First-principles data

At the hybrid DFT (HSE06) level, RbKCu2C4 (P-4m2, no. 115) shows a lattice parameter a of 4.931 Å, a ρ of 2.506 g/cm3, a mean nearest-neighbour (NN) spacing of 1.898 Å, a shortest Rb nearest-neighbour distance of 3.340 Å and a maximum first-shell bond length around rubidium of 3.340 Å. According to DFT (r2SCAN), ordered YP0.2As0.8 (Immm, no. 71) (under biaxial strain of +1.6% in the (001) plane) has a lattice parameter a of 4.163 Å, a b-axis length of 5.890 Å, a c of 20.31 Å, a ρ of 5.170 g/cm3, a mean nearest-neighbour (NN) spacing of 2.899 Å and a shortest P nearest-neighbour distance of 2.872 Å. According to hybrid DFT (HSE06), K2NaGeOF5 (I4mm) has a lattice parameter a of 5.825 Å, a c of 8.426 Å, a ρ of 3.309 g/cm3, a mean nearest-neighbour (NN) spacing of 2.079 Å, a shortest K nearest-neighbour distance of 2.895 Å and a maximum first-shell bond length around potassium of 3.010 Å. At the DFT (r2SCAN) level, Ti2VIr2CoAl2 (P-4m2, no. 115) (33% unlike-species pairs, P-4m2 ordering) shows a lattice parameter a of 4.226 Å, a c of 6.217 Å, a ρ of 9.633 g/cm3 and a mean nearest-neighbour (NN) spacing of 2.606 Å. At the DFT (r2SCAN) level, Zr6FeAl2 (P-62m, no. 189) shows a lattice parameter a of 7.945 Å, a c of 3.312 Å, a ρ of 6.027 g/cm3 and a mean nearest-neighbour (NN) spacing of 2.778 Å. In experiments on Zr6FeAl2 (P-62m), a = 7.921, c = 3.36 Å (diffraction). According to hybrid DFT (HSE06), rhombohedral lanthanum gallium oxide has a lattice parameter a of 5.532 Å, a c of 13.32 Å, a ρ of 7.242 g/cm3, a mean nearest-neighbour (NN) spacing of 2.063 Å, a shortest O nearest-neighbour distance of 1.978 Å and a maximum first-shell bond length around oxygen of 1.978 Å. In the lab, it shows a = 5.579, c = 13.54 Å (high-temperature, LaAlO3 type, high-temperature phase, hexagonal axes). In the lab, LaGaO3 (perovskite, Pnma) shows a density of 7.208 g/cm³ (from unit-cell volume). At the DFT (r2SCAN) level, Mn3Se4 (P63/m, no. 176) (ferromagnetic) shows a lattice parameter a of 10.04 Å, a c of 3.839 Å, a ρ of 4.768 g/cm3 and a mean nearest-neighbour (NN) spacing of 2.591 Å. At the DFT (r2SCAN) level, ordered Hf0.5Ti0.5Rh3 (P4/mmm, no. 123) (under biaxial strain of -2.4% in the (001) plane) shows a lattice parameter a of 5.353 Å, a c of 3.951 Å, a ρ of 12.38 g/cm3, a mean nearest-neighbour (NN) spacing of 2.651 Å, a shortest Hf nearest-neighbour distance of 2.676 Å and a maximum first-shell bond length around hafnium of 2.760 Å. At the DFT (r2SCAN) level, Ba3Ge2Si2 (Immm, no. 71) (under biaxial strain of +1.5% in the (001) plane) shows a lattice parameter a of 4.254 Å, a b-axis length of 5.169 Å, a c of 19.11 Å, a ρ of 4.846 g/cm3, a mean nearest-neighbour (NN) spacing of 2.898 Å and a shortest Ge nearest-neighbour distance of 2.515 Å. At the DFT (r2SCAN) level, InMnVF6 (P312, no. 149) shows a lattice parameter a of 5.501 Å, a c of 5.660 Å, a ρ of 3.746 g/cm3 and a mean nearest-neighbour (NN) spacing of 2.059 Å. According to DFT (r2SCAN), CrMn2Ni (Fm-3m, no. 225) (remark: doubtful) has a lattice parameter a of 5.889 Å, a ρ of 7.174 g/cm3 and a mean nearest-neighbour (NN) spacing of 2.550 Å. According to r2SCAN+D3(BJ), C7H5NS5 (P-1, no. 2) has a lattice parameter a of 4.000 Å, a b-axis length of 10.29 Å, a c of 12.06 Å, a ρ of 1.772 g/cm3, a mean nearest-neighbour (NN) spacing of 1.340 Å and a shortest S nearest-neighbour distance of 1.352 Å. At the hybrid DFT (HSE06) level, Al8N4AsP3 (Cm, no. 8) (under uniaxial strain of +2.25% in the [010] direction) shows a lattice parameter a of 11.06 Å, a b-axis length of 7.018 Å, a c of 8.283 Å, a ρ of 3.049 g/cm3, a mean nearest-neighbour (NN) spacing of 2.020 Å and a shortest N nearest-neighbour distance of 1.902 Å. According to DFT (r2SCAN), TiMoTaC3 (P3m1) (-2% uniaxial strain along [0001]) has a lattice parameter a of 3.122 Å, a c of 7.441 Å, a ρ of 9.540 g/cm3, a mean nearest-neighbour (NN) spacing of 2.180 Å, a shortest Mo nearest-neighbour distance of 2.181 Å and a maximum first-shell bond length around molybdenum of 2.194 Å. At the DFT (PBEsol) level, SrPtCu4 (P-6m2, no. 187) shows a lattice parameter a of 5.196 Å, a c of 4.089 Å, a ρ of 9.326 g/cm3 and a mean nearest-neighbour (NN) spacing of 2.601 Å. At the hybrid DFT (HSE06) level, Sr5N2Se2 (C2/m, no. 12) (under 6 GPa) shows a lattice parameter a of 13.45 Å, a b-axis length of 5.029 Å, a c of 7.568 Å, a ρ of 4.841 g/cm3, a mean nearest-neighbour (NN) spacing of 2.579 Å and a shortest N nearest-neighbour distance of 2.395 Å.